Calculated properties

When Si_{C}× (next to 4 V) in C₂SiV [P3m1, trigonal] (32-atom simulation cell) is calculated with DFT-r2SCAN (remark: doubtful: the average over energy may be far from the value at the Fermi level itself, and can even change the other way), the density of states within about 0.4 eV of the Fermi energy is 0.381 states/eV per atom.
We ran PBE+D3 on the (112̄0) surface plane of AlGaInN₃ [P3m1, trigonal] (4.9 Å thin film) and found that its EA is 4.36 eV.
We ran PET-OMat-S (machine-learned potential) on Sn_{In} (site 2 of 3) in Ga₄In₃P₇ [P1, triclinic] (1/6 substitution) and found that its substitution energy is 0.63 eV.
We ran DFT-PBEsol on Ge₃O₈Si [C2, monoclinic] and found that its formation energy referenced to the P41212 phases of SiO₂ and GeO₂ is 7.594 meV atom⁻¹.
When the (11-20) surface of Ba2N [R-3m] (7.9 Å film) is calculated with DFT-PBEsol, the WF is 1.98 eV.
When TiPtSiGe [Pmn21] is calculated with DFT-r2SCAN (remark: doubtful: it includes the strain energy of another functional's geometry), the formation enthalpy is -0.56 eV/atom.
We ran PBE+D3(BJ) on a 2D form of PtSSe [P3̄m1, trigonal] (3L) (remark: doubtful) and found that its EA is 5.14 eV.
We ran DFT-PBEsol on a thin (001)-oriented layer of HfO₂ (thickness of about 8 Å, with substitution of the outermost Hf by V) and found that its calculated Eg is 0.68 eV.
When the (001) surface plane of rock-salt AgCl [Fm3̄m, cubic] (22.2 Å thin film) is calculated with DFT-PBEsol, the calculated Eg is 0.80 eV. Experiment gives bulk AgCl (Fm-3m) a band gap of 3.0 eV.
We ran MACE-MPA-0 (machine-learned potential) on zinc-blende AlP [F-43m] and found that its atomic volume is 20.7 Å³/atom.
When CdSe₂Te₂Zn₃ [Cmm2, orthorhombic] is calculated with PET-OMAD-S (machine-learned potential), the transverse sound velocity vt of the polycrystalline aggregate is 1.954 km s⁻¹ and the ΘD (elastic) is 218.2 K.
When MgZn4O5 [I-4m2] is calculated with DFT-PBEsol, the calculated largest energy gap near the Fermi level is 0.956 eV and the calculated HOMO-LUMO gap is 0.956 eV. Experiment gives Mg0.2Zn0.8O (wurtzite, P63mc) a band gap of 3.58 eV (film, 300 K, UV-Vis transmittance and reflectance).
When the (001) surface plane of C₃ScZr₂ [I4/mmm, tetragonal] (13.8 Å thin film) is calculated with DFT-PBEsol, the density of states within about 0.2 eV of the Fermi energy is 0.439 states/eV per atom.
When In_{Mg} (site 2 of 2) in CdMg₂O₄Zn [Cm, monoclinic] (1/8 substitution) is calculated with DFT-PBE, the substitution energy is 2.92 eV.
When Sn_{Al} (next to 3 Al, 3 Cu, 3 Ni and 1 Pt) in Al₃CuNiPt [R3m, rhombohedral] (1/12 substitution) is calculated with r2SCAN+SOC, the density of states within about 0.4 eV of the Fermi energy is 0.475 states/eV per atom.
When the (001) surface plane of BFe [Cmcm, orthorhombic] (4.4 Å thin film) is calculated with DFT-PBEsol, the density of states within about 0.2 eV of the Fermi energy is 0.864 states/eV per atom, the spin polarization ratio near the Fermi energy is -50.90 % and the maximum site-projected spin moment is 1.655 μB.
We ran DFT-PBE on Vac_{N}× (next to 3 Si) in GeN₈Si₅ [I4̄, tetragonal] (28-atom simulation cell) and found that its average nearest-neighbor outward relaxation at the defect site is -0.047 Å and its maximum host-atom displacement is 0.172 Å.
When Vac_{Se}× in SeTeZr [P3m1, trigonal] (27-site supercell, all Δμ = 0 relative to the elemental phases) is calculated with DFT (LDA) (remark: doubtful: it includes the strain energy of another functional's geometry), the energy of formation is 3.52 eV.
When the (11-20) surface of MgZnSe2 [R3m] (16.6 Å film) is calculated with HSE06@PBE, the calculated Eg (direct) is 2.834 eV.
When Co₃Fe₂Pt [Pmm2, orthorhombic] is calculated with PW91, the density of states within about 0.4 eV of the Fermi energy is 1.034 states/eV per atom, the spin polarization ratio near the Fermi energy is -54.50 % and the maximum site-projected spin moment is 2.708 μB.
We ran PBE0@PBE on a sheet of alpha-GeSe [Pnma] (1 layer) and found that its calculated Eg (direct) is 2.198 eV. In experiments on GeSe (Pnma), the smallest direct gap is 1.52 eV (nanostructure, 4 layers, diffuse reflectance).
When the (001) surface plane of AgW₂ [Fmmm, orthorhombic] (20.8 Å thin film) is calculated with DFT-r2SCAN, the surface energy per unit area is 4.06 J/m2.
We ran DFT-PBE on In_{Sr}× in In₃NaP₄Sr [P4̄3m, cubic] (36-atom simulation cell) and found that its calculated HOMO-LUMO gap is 0.000 eV.
When a sheet of ZrSSe [P-3m1] (3 layers) is calculated with revPBE (remark: doubtful), the EA is 5.65 eV.
When the (001) surface plane of Bi₂Ni [C2/m, monoclinic] (10.9 Å thin film) is calculated with SevenNet-0 (machine-learned potential), the surface energy per unit area is 0.19 J/m2.
We ran HSE06@PBE on the (100) surface plane of LaO₈Si₂Ta [I4̄m2, tetragonal] (6.9 Å thin film) and found that its EA is 3.33 eV.
When Pdᵢ× in L12 LaPd₃ (32-atom simulation cell, Pd-rich chemical potentials) is calculated with SCAN (remark: doubtful: it includes the strain energy of another functional's geometry), the energy of formation is -0.38 eV.
When Ag_{Au} (site 1 of 2) in AuIn₂Sn₂ [C2, monoclinic] (1/6 substitution) is calculated with DFT-r2SCAN, the lattice constant a is 6.525 Å, the cell length b is 12.01 Å, the unit-cell parameter c is 6.427 Å, the mean dopant-site bond length (CN = 8) is 2.899 Å and the relative variation of the volume per atom is 0.252 %.
When SnSi5N8 [Pm] is calculated with GFN1-xTB (tight binding), the calculated largest energy gap near the Fermi level is 1.633 eV and the calculated HOMO-LUMO gap is 1.633 eV.
We ran DFT-PBEsol on the (112̄0) surface plane of AsMnO₃ [R3m, rhombohedral] (8.2 Å thin film) and found that its mean nearest-neighbour (NN) spacing is 1.844 Å, its film thickness (nucleus to nucleus) is 7.781 Å and its shortest interatomic distance d_min is 1.782 Å.
We ran DFT-PBE on the (001) surface plane of GaO₃Y [C2/m, monoclinic] (18.1 Å thin film) (remark: doubtful: it includes the strain energy of another functional's geometry) and found that its surface energy per unit area is 1.34 J/m2.
When the (112̄0) surface plane of Al₂AsP [R3m, rhombohedral] (9.9 Å thin film) is calculated with HSE06@PBE, the ionization potential is 5.90 eV.